Simulation summary

crystal; space group; method; result; experimental value
CuAu-type NiPt; -; PBEsol; "density of electronic states g(E) within roughly 0.2 eV on either side of the Fermi level 1.516 states/eV per atom; mean Fermi speed 3.219 10⁵ m/s; degree of spin polarisation around E_F -45.17 %; highest spin moment of any atom 0.683 μ_B; orientationally averaged unscreened plasma frequency 7.065 eV; intraband plasma energy for polarisation parallel to the basal plane 7.188 eV"; Ni0.5Pt0.5 (alloy, Fm-3m): ordered moment 0.28 μB (for Ni, magnetic diffuse neutron scattering)
Li3Au; Fm-3m; PBE; "density of electronic states g(E) within roughly 0.2 eV on either side of the Fermi level 0.335 states/eV per atom; mean Fermi speed 7.168 10⁵ m/s"; -